Computed values

| formula | symmetry | observed | functional | result |
|---|---|---|---|---|
| Sr5Hg7Ti12O36 (strontium mercury titanium oxide) | Imm2, orthorhombic | - | r2SCAN | formation energy -2.66 eV per atom |
| YInSn2 | P4/mmm | - | r2SCAN | magnetic moment 0.00 μB per atom |
| Zn10Cs2P3Br13 | Cm, monoclinic | - | HSE06 | calculated band gap 3.24 eV |
| Pt2TeBr2 | I-4m2, tetragonal | - | r²SCAN+D4 | volume 26.8 Å³ per atom |
| MoO3·H2O | C2 | H2MoO4 (phase not stated): density = 3.112 g/cm³ | r²SCAN+D4 | density 3.64 g/cm³; energy above competing phases 13 meV/atom |
| KGe5As5P2 | Pmc21, orthorhombic | - | r²SCAN+rVV10 | calculated band gap 1.55 eV |
| CaNbVO6 (calcium niobium vanadium oxide) | Cm, monoclinic | - | r²SCAN+rVV10 | volume 12.8 Å³ per atom |
| Ge4Ir6As4S9 | Cmc21, orthorhombic | - | HSE06 | calculated band gap 1.94 eV |
| ZnSrSiTe4 | I222, orthorhombic | - | r²SCAN+rVV10 | magnetic moment 0.00 μB per atom |
| Zr5CuSb3 (zirconium copper antimonide) | P63/mcm, hexagonal | - | r2SCAN | magnetic moment 0.00 μB per atom |
| KNi2S3 (potassium nickel sulfide) | R-3m, rhombohedral | - | r2SCAN | electronic permittivity 9.83; lowest optical vibration at Γ 88 cm⁻¹; highest vibration at Γ, with the longitudinal shift 377 cm⁻¹ |
| Zr5RuSn2 intermetallic | I4/mcm, tetragonal | - | r²SCAN+rVV10, from the Fermi surface | mean plasma frequency 2.40 eV |
| Rb2Te2 (rubidium telluride) | Pbam, orthorhombic | - | r²SCAN+rVV10 | volume 38.6 Å³ per atom |
| NbO2Br | Pnma, orthorhombic | - | r²SCAN+rVV10 | volume 17.3 Å³ per atom |
| ZnP2 (zinc phosphide) | Pna21, orthorhombic | - | r2SCAN | magnetic moment 0.00 μB per atom |
| Cs2LiVO4 (cesium lithium vanadium oxide) | Cmc21, orthorhombic | optical gap = 3.7 eV (at an unstated temperature, by diffuse reflectance, on a polycrystalline sample) | G0W0 with spin-orbit coupling | calculated band gap 6.76 eV |